Calculated properties

r2SCAN+U gives PdCoCuO$_{4}$ (Imma) a gap slope with pressure of 4.9 meV/GPa, a theoretical gap slope with log volume of -0.95 eV, a theoretical least direct gap slope with log volume of -1.50 eV and a hydrostatic bulk modulus of 194 GPa. r²SCAN predicts that Ag$_{4}$MgLa$_{3}$ (P4/mmm) has an electrons per atom (filled shells, La 5d) of 2.5, a band centre from the Fermi level (filled shells, La 5d) of -1.80 eV, an electrons per atom (filled shells, La 4f) of 0.1, a band centre from the Fermi level (filled shells, La 4f) of -1.75 eV, an electrons per atom (filled shells, Ag 4d) of 9.7 and a band centre from the Fermi level (filled shells, Ag 4d) of -5.10 eV. r2SCAN shifted to the HSE06 gap gives IrSr$_{2}$Li$_{3}$O$_{6}$ (P-1) an onset of direct absorption at 10 per μm of 1.93 eV and an efficiency of an ideal solar cell 0.5 μm thick by direct absorption of 17.0 %. r²SCAN gives Be$_{9}$Tc$_{2}$Sc (P6$_{3}$/mmc) an absorption of a small sphere in water (400 to 700 nm) of 11 μm²/μm³ and an absorption of a small sphere in water (700 to 1350 nm) of 3.8 μm²/μm³. r²SCAN predicts that Rh$_{2}$Ni$_{7}$Fe (P-1) has a magnetisation of 1.01 T and a spin polarisation at Fermi level of -67 %. r²SCAN gives Mg2InGe (P21/m) a mean Bader charge (Mg) of 1.52 e, a mean Bader charge (In) of -0.83 e and a mean Bader charge (Ge) of -2.20 e. r²SCAN gives Ni$_{4}$Co$_{3}$Cr (I4/mmm) a states at the Fermi level of 0.76 per eV per atom. r²SCAN predicts that γ-silicon nitride has a bulk modulus of 322 GPa. Experimentally, Si3N4 (Fd-3m) has a bulk modulus of 303.4 GPa (cubic spinel (gamma), ceramic, Brillouin scattering). r2SCAN + SOC predicts that RuCa$_{7}$N$_{6}$ (Pbcn) has a valence spin splitting of 0.00 meV, a valence spin splitting coefficient α of 0.00 eV Å, a conduction spin splitting of 0.00 meV and a conduction spin splitting coefficient α of 0.00 eV Å. r2SCAN+rVV10 gives SrPTe$_{3}$ (P2$_{1}$/c) a volume of 32.8 Å³ per atom. r²SCAN predicts that Al$_{3}$Ni$_{2}$Nd (P6/mmm) has an absorption of a small sphere in water (400 to 700 nm) of 15 μm²/μm³ and an absorption of a small sphere in water (700 to 1350 nm) of 8.6 μm²/μm³. r²SCAN predicts that PdIr$_{2}$V (Ama2) has an interband ε2 (0.5 eV) of 89, an interband ε2 (0.75 eV) of 62, an interband ε2 (1 eV) of 54, an interband ε2 (1.25 eV) of 49, an interband ε2 (1.5 eV) of 49 and an interband ε2 (2 eV) of 51. r²SCAN gives ZnAg$_{3}$Ca (I4mm) a reflectance (450 nm) of 77 %, a reflectance (550 nm) of 80 %, a reflectance (633 nm) of 80 % and a reflectance (650 nm) of 80 %. r²SCAN predicts that calcium triphosphide (C2/m) has a bulk over shear modulus of 2.02, a longitudinal sound speed of 5.88 km/s, a transverse sound speed of 3.21 km/s, a mean sound speed of 3.58 km/s, a Debye temperature of 390 K and a minimum lattice thermal conductivity of 0.92 W/(m K). r²SCAN gives Ce$_{4}$O$_{4}$Se$_{3}$ (Amm2) a magnetisation of 0.21 T and a spin polarisation at Fermi level of 82 %. HSE06 predicts that C6H6N9Na3O3 (P-62c) has a theoretical least direct gap of 5.09 eV and a theoretical band gap with spin-orbit coupling of 5.09 eV. r2SCAN+rVV10 gives MgRb$_{6}$S$_{4}$ (P6$_{3}$mc) a mean Bader basin volume (Rb) of 28.9 Å³, a mean Bader basin volume (Mg) of 6.4 Å³ and a mean Bader basin volume (S) of 41.5 Å³. r²SCAN gives hexagonal NiMg$_{2}$ (P6$_{2}$22) an absorption of a small sphere in water (400 to 700 nm) of 14 μm²/μm³ and an absorption of a small sphere in water (700 to 1350 nm) of 6.0 μm²/μm³. r2SCAN+rVV10 predicts that UP2S6 (P42/m) has a formation energy of -0.81 eV per atom. r2SCAN+U predicts that Ni$_{6}$OF$_{11}$ (P1) has a bulk over shear modulus of 2.87, a longitudinal sound speed of 6.13 km/s, a transverse sound speed of 2.99 km/s, a mean sound speed of 3.36 km/s, a Debye temperature of 448 K and a minimum lattice thermal conductivity of 1.4 W/(m K). r²SCAN predicts that Y2Co2Si (C2/c) has a states at the Fermi level per eV per atom of its element (Y 4d) of 0.45, a states at the Fermi level per eV per atom of its element (Co 3d) of 0.46 and a states at the Fermi level per eV per atom of its element (Si 3p) of 0.20. r2SCAN+rVV10 gives C$_{13}$H$_{17}$ClN$_{4}$O$_{3}$ (P-1) a mean electron effective mass of 6.20 electron masses. r²SCAN gives Y3Cu2Ag4 (C2/m) a shear modulus of 15.5 GPa, a Young's modulus of 43.4 GPa, a Poisson ratio of 0.40, a density of 7.36 g/cm³, a hydrostatic bulk modulus of 66.1 GPa and a universal anisotropy index of 1.9. HSE06 gives AuK$_{2}$Rb$_{3}$P$_{2}$ (R-3m) a theoretical least direct gap of 2.08 eV, a theoretical band gap with spin-orbit coupling of 1.74 eV and a theoretical least direct gap with spin-orbit coupling of 2.04 eV.